DFT results

## GeSb2S2Te2 (#160), +1% biaxial strain in the (0001) plane
rVV10 results
lattice parameter a: 4.181 angstrom
lattice constant c: 39.60 angstrom
ρ: 5.280 g/cm³
mean NN distance: 2.877 angstrom
shortest Sb–neighbor distance in the first coordination shell: 2.928 angstrom
largest Sb–ligand distance in the first coordination shell: 3.031 angstrom

## Hf2S (#194), at 4 GPa
DFT (PBE) results
lattice parameter a: 3.345 angstrom
lattice constant c: 11.72 angstrom
ρ: 11.38 g/cm³
mean NN distance: 2.605 angstrom
shortest Hf–neighbor distance in the first coordination shell: 2.605 angstrom
largest Hf–ligand distance in the first coordination shell: 2.605 angstrom
experimental value: Hf2S (P63/mmc) at ambient pressure: a = 3.37, c = 11.79 Å (X-ray diffraction), density 11 g/cm³ (x-ray)

## CdZnGa4O8 (C2/m), -1% biaxial strain in the (001) plane
DFT (PBE) results
lattice parameter a: 10.31 angstrom
b-axis lattice constant: 6.089 angstrom
lattice constant c: 6.007 angstrom
ρ: 6.189 g/cm³
mean NN distance: 1.953 angstrom
shortest Zn–neighbor distance in the first coordination shell: 2.091 angstrom

## TaMoS3Te (#156)
PBE+D3(BJ) results
lattice parameter a: 3.225 angstrom
lattice constant c: 12.70 angstrom
ρ: 7.269 g/cm³
mean NN distance: 2.499 angstrom

## Si2CGe (#31)
DFT (PBEsol) results
lattice parameter a: 3.381 angstrom
b-axis lattice constant: 7.146 angstrom
lattice constant c: 4.867 angstrom
ρ: 3.977 g/cm³
mean NN distance: 2.016 angstrom
shortest Si–neighbor distance in the first coordination shell: 1.908 angstrom

## KHg2 (Imma), -2.4% uniaxial strain along [100]
DFT (PBE) results
lattice parameter a: 5.241 angstrom
b-axis lattice constant: 8.183 angstrom
lattice constant c: 9.606 angstrom
ρ: 7.098 g/cm³
mean NN distance: 3.310 angstrom
shortest Hg–neighbor distance in the first coordination shell: 3.118 angstrom
experimental value: KHg2 (Imma): a = 5.16, b = 8.1, c = 8.77 Å (diffraction, on the paper's own axes); unstrained KHg2 (α, KHg2 type, orthorhombic, Imma): density 7.95 g/cm³

## NiAu2InSn (#156), at 1.5 GPa
DFT (PBE) results
lattice parameter a: 4.471 angstrom
lattice constant c: 5.847 angstrom
ρ: 11.26 g/cm³
mean NN distance: 2.737 angstrom
shortest Au–neighbor distance in the first coordination shell: 2.729 angstrom
largest Au–ligand distance in the first coordination shell: 3.268 angstrom

## RhCuAl4 (#97), +3.6% uniaxial strain along [001]
DFT (PBEsol) results
lattice parameter a: 5.934 angstrom
lattice constant c: 5.184 angstrom
ρ: 4.992 g/cm³
mean NN distance: 2.559 angstrom
shortest Al–neighbor distance in the first coordination shell: 2.559 angstrom
largest Al–ligand distance in the first coordination shell: 3.273 angstrom

## ordered Hf0.5Ti0.5O2 (#119), -0.75% biaxial strain in the (001) plane
DFT (PBE) results
lattice parameter a: 3.881 angstrom
lattice constant c: 10.25 angstrom
ρ: 6.244 g/cm³
mean NN distance: 1.993 angstrom
shortest O–neighbor distance in the first coordination shell: 1.982 angstrom
largest O–ligand distance in the first coordination shell: 2.161 angstrom
experimental value: unstrained Hf0.5Ti0.5O2 (Pbcn): density 7.21 g/cm³

## ordered Al0.75Ga0.25P (#215)
DFT (PBEsol) results
lattice parameter a: 5.464 angstrom
ρ: 2.796 g/cm³
mean NN distance: 2.365 angstrom
shortest Al–neighbor distance in the first coordination shell: 2.366 angstrom
largest Al–ligand distance in the first coordination shell: 2.366 angstrom

## CuFeP (#189), at 2 GPa
DFT (PBE) results
lattice parameter a: 5.979 angstrom
lattice constant c: 3.440 angstrom
ρ: 7.032 g/cm³
mean NN distance: 2.296 angstrom
shortest P–neighbor distance in the first coordination shell: 2.246 angstrom
largest P–ligand distance in the first coordination shell: 2.514 angstrom

## LiCuCl2 (#166), at 9 GPa
r2SCAN meta-GGA results
lattice parameter a: 3.466 angstrom
lattice constant c: 16.70 angstrom
ρ: 4.054 g/cm³
mean NN distance: 2.431 angstrom

## AlB5N6 (#187)
PBE+D3(BJ) results
lattice parameter a: 2.648 angstrom
lattice constant c: 19.45 angstrom
ρ: 2.321 g/cm³
mean NN distance: 1.529 angstrom
shortest B–neighbor distance in the first coordination shell: 1.529 angstrom
largest B–ligand distance in the first coordination shell: 1.529 angstrom

## Y6ScInN8 (#10), +1% biaxial strain in the (001) plane
DFT (PBE) results
lattice parameter a: 6.007 angstrom
b-axis lattice constant: 3.459 angstrom
lattice constant c: 11.21 angstrom
ρ: 5.830 g/cm³
mean NN distance: 2.407 angstrom
shortest N–neighbor distance in the first coordination shell: 2.353 angstrom

## Mn2NiO3 (#164)
DFT (PBEsol) results
lattice parameter a: 3.078 angstrom
lattice constant c: 7.196 angstrom
ρ: 6.089 g/cm³
mean NN distance: 2.130 angstrom
shortest O–neighbor distance in the first coordination shell: 2.116 angstrom
largest O–ligand distance in the first coordination shell: 2.197 angstrom

## BaPbZr2O6 (#38), +3% biaxial strain in the (001) plane
DFT (PBEsol) results
lattice parameter a: 8.576 angstrom
b-axis lattice constant: 6.064 angstrom
lattice constant c: 5.822 angstrom
ρ: 6.833 g/cm³
mean NN distance: 2.185 angstrom
shortest Zr–neighbor distance in the first coordination shell: 2.059 angstrom

## Cs4TiSnCl12 (#123), at 0.5 GPa
DFT (PBEsol) results
lattice parameter a: 7.171 angstrom
lattice constant c: 10.12 angstrom
ρ: 3.587 g/cm³
mean NN distance: 2.654 angstrom
shortest Cs–neighbor distance in the first coordination shell: 3.566 angstrom
largest Cs–ligand distance in the first coordination shell: 3.602 angstrom

## MnTe (P63/mmc)
DFT (PBEsol) results
remark: not the ground state
lattice parameter a: 4.118 angstrom
ρ: 7.271 g/cm³
experimental value: a = 4.116, c = 6.661 Å (polycrystal, 4 K, neutron powder diffraction); MnTe (hexagonal, P63/mmc): density 6 g/cm³ (298 K)

## Ga4Al2P3Sb3 (#115), P-4m2 order with 44% unlike pairs
DFT (PBE) results
lattice parameter a: 4.139 angstrom
lattice constant c: 17.59 angstrom
ρ: 4.361 g/cm³
mean NN distance: 2.492 angstrom

## SnSi2O6 (#21)
DFT (PBEsol) results
lattice parameter a: 5.217 angstrom
b-axis lattice constant: 9.535 angstrom
lattice constant c: 5.870 angstrom
ρ: 3.081 g/cm³
mean NN distance: 1.653 angstrom

## 2H-NbS2
PBE+D3(BJ) results
lattice parameter a: 3.303 angstrom
lattice constant c: 11.89 angstrom
ρ: 4.641 g/cm³
mean NN distance: 2.465 angstrom
shortest S–neighbor distance in the first coordination shell: 2.465 angstrom
largest S–ligand distance in the first coordination shell: 2.465 angstrom
experimental value: a = 3.31, c = 11.89 Å (2H), density 4.41 g/cm³ (hexagonal)

## ScCu2InO4 (P-3m1), -1% biaxial strain in the (0001) plane
DFT (PBE) results
lattice parameter a: 3.269 angstrom
lattice constant c: 11.65 angstrom
ρ: 5.404 g/cm³
mean NN distance: 1.926 angstrom
shortest Cu–neighbor distance in the first coordination shell: 1.840 angstrom
largest Cu–ligand distance in the first coordination shell: 1.859 angstrom

## V4FeS8 (F-43m)
DFT (PBEsol) results
lattice parameter a: 9.456 angstrom
ρ: 4.054 g/cm³
mean NN distance: 2.243 angstrom

## Pd2Ge (#194), at 4.5 GPa
r2SCAN meta-GGA results
lattice parameter a: 4.259 angstrom
lattice constant c: 5.570 angstrom
ρ: 10.84 g/cm³
mean NN distance: 2.567 angstrom
avg. 1NN shell distance (Pd site): 2.775 angstrom
experimental value: Pd2Ge (Fe2P type, P-62m) at ambient pressure: density 10.69 g/cm³ (X-ray density)

## AlGaPAs (#8)
r2SCAN meta-GGA results
lattice parameter a: 13.06 angstrom
b-axis lattice constant: 3.937 angstrom
lattice constant c: 6.815 angstrom
ρ: 3.899 g/cm³
mean NN distance: 2.388 angstrom
β angle of the conventional unit cell: 100.1 degrees

## ordered W0.75Mo0.25Se2 (#44)
PBE+D3(BJ) results
lattice parameter a: 3.280 angstrom
b-axis lattice constant: 25.54 angstrom
lattice constant c: 5.682 angstrom
ρ: 8.924 g/cm³
mean NN distance: 2.533 angstrom
shortest Se–neighbor distance in the first coordination shell: 2.530 angstrom

## zinc-blende Si0.5Sn0.5
r2SCAN meta-GGA results
lattice parameter a: 6.014 angstrom
ρ: 4.483 g/cm³
mean NN distance: 2.604 angstrom

## Cs2Sn4Cl5Br5 (#8), -1.2% uniaxial strain along [100]
DFT (PBE) results
lattice parameter a: 11.93 angstrom
b-axis lattice constant: 15.83 angstrom
lattice constant c: 8.477 angstrom
ρ: 3.834 g/cm³
mean NN distance: 2.830 angstrom
shortest Cs–neighbor distance in the first coordination shell: 3.701 angstrom

## orthorhombic ZnSiN2 (#33)
r2SCAN meta-GGA results
lattice parameter a: 5.237 angstrom
b-axis lattice constant: 6.257 angstrom
lattice constant c: 5.025 angstrom
ρ: 4.900 g/cm³
mean NN distance: 1.813 angstrom
shortest Si–neighbor distance in the first coordination shell: 1.735 angstrom
experimental value: a = 5.246, b = 6.28, c = 5.022 Å (powder XRD, on the paper's own axes)

## Ba8EuB6N12 (Pm-3m)
PBE+U results
lattice parameter a: 7.999 angstrom

## TiMo7 (#12)
r2SCAN meta-GGA results
lattice parameter a: 5.458 angstrom
b-axis lattice constant: 8.931 angstrom
lattice constant c: 5.446 angstrom
ρ: 9.543 g/cm³
mean NN distance: 2.712 angstrom
β angle of the conventional unit cell: 109.4 degrees

## InGaAs2 (C2), C2 order
DFT (PBE) results
lattice parameter a: 13.31 angstrom
b-axis lattice constant: 5.957 angstrom
lattice constant c: 8.466 angstrom
ρ: 5.225 g/cm³
mean NN distance: 2.539 angstrom
β angle of the conventional unit cell: 108.2 degrees